compound	symmetry	case	theory	remark	result	measured
metacinnabar (mercury sulfide)	-	-	HSE06	-	theoretical band gap Eg 0.24 eV	HgS (F-43m): optical gap = 0.54 eV (film, absorption edge from transmission and reflection)
CuAu-I ordered In0.5Ga0.5As	P-4m2	+1% uniaxial strain along [001]	r²SCAN	doubtful: the differences between the cells may be largely numerical noise or rounding	frequency of the lowest Γ-point optical mode (negative values denote imaginary frequencies) 69.39 1/cm	-
HgSc2Se2Te2	C2	+1.5% biaxial strain in the (001) plane	LDA	-	E(ε) − E(0) 1.868 meV atom⁻¹; direction-averaged in-plane stress σip (positive for tension) 0.662 GPa	-
cubic cesium cadmium chloride	Pm-3m	+4.5% biaxial strain in the (001) plane	BLYP	without LO-TO splitting	top zone-centre optical mode 229 1/cm	-
PtSn	P63/mmc	on the lattice of TiSn	PBEsol	without LO-TO splitting	top zone-centre optical mode 147 1/cm	-
Ru2Al3	I4/mmm	+2.25% shear strain between [100] and [001]	PET-MAD-S 1.6 (machine-learned potential)	without LO-TO splitting	top zone-centre optical mode 411 1/cm	-
RbAgAlF6	C2	-	PBEsol+D3(BJ)	doubtful: it includes the strain energy of another functional's geometry	formation energy per atom -2.52 eV/atom	-
Ca4Po3Te	Pm-3m	+1.2% biaxial strain in the (001) plane	PET-MAD-S 1.6 (machine-learned potential)	-	E(ε) − E(0) 2.731 meV atom⁻¹; direction-averaged in-plane stress σip (positive for tension) 1.034 GPa	-
Rh4TiAl5	P4/mmm	-	PBEsol	-	K0 181 GPa	-
AlNi3Pt4	I4/mmm	-	PBEsol	-	density of electronic states g(E) within roughly 0.4 eV on either side of the Fermi level 1.193 states/eV per atom; spin polarization near EF -23.17 %; G_Hill 99.65 GPa; Hill Young's modulus EH 262.7 GPa; frequency of the highest optical mode at Γ in the computed cell 310.5 1/cm; highest spin moment of any atom 0.572 Bohr magnetons	-
ordered Y2Al0.5Ga0.5N3	C2/m	-	optB88-vdW	-	directionally averaged hole effective mass (harmonic mean) 0.464 mₑ	-
LuAlNb2O8	Cm	-	r²SCAN	-	frequency of the highest optical mode at Γ in the computed cell 911.4 1/cm; mixing energy relative to AlNbO4 and LuNbO4 in the C2/m structure 69.90 meV atom⁻¹	-
Rh2Ni3	Immm	-1% biaxial strain in the (100) plane	HSE03	-	theoretical band gap Eg 0.00 eV	-
Sc2SbS	C2/m	-	r2SCAN+SOC	-	density of electronic states g(E) within roughly 0.4 eV on either side of the Fermi level 0.451 states/eV per atom	-
ordered Ge0.25Si0.75	R-3	+1% biaxial strain in the (0001) plane	LAK	-	density of electronic states g(E) within roughly 0.2 eV on either side of the Fermi level 0.034 states/eV per atom	-
Ta2Si	I4/mcm	-	PBEsol	-	K0 229 GPa	-